DFT results

Crystal  Symmetry  Case  Functional  Volume [Å³ per atom]  measured
Fe1 Ni1 Pd1 Pt1  Pmmm  uniaxially strained by -2% along [001]  EAM (force field)  12.8  -
Co1 Ni4 Si10  I4/mmm  -  r²SCAN+rVV10  12.7  -
cassiterite (tin dioxide)  -  -  PBE+D3(BJ)  12.4  volume = 11.92 Å³/atom (diffraction)
Pt2Si (diplatinum silicide)  P63/mmc  under an applied pressure of 6 GPa  r2SCAN  14.5  Pt2Si (I4/mmm) at ambient pressure: volume = 15.49 Å³/atom (diffraction)
Al3NSb2  I-4m2  -  PBE  21.6  -
wurtzite indium arsenide  P63mc  -  SevenNet-0 (machine-learned potential)  29.6  InAs (F-43m): volume = 27.79 Å³/atom (diffraction)
Ge2 S2 Se1 Sn2 Te1  Pm  Pm atomic arrangement with 22% mixed pairs  PBEsol  24.1  -
Al8 Mn4 Zr1  I4/mmm  under an applied pressure of 4 GPa  PBEsol  13.5  -
ordered Ge0.25Si0.75  C2/m  -  PET-OMAD-S (machine-learned potential)  20.6  -
defect chalcopyrite CdGa2S4  I-4  -  PBE  23.5  volume = 22.37 Å³/atom (diffraction)
Li2 Nb1 O6 Ta1  R-3  -  PW91  10.9  -
Nb2 P4 Ta1 W1  Amm2  -  r2SCAN  15.5  -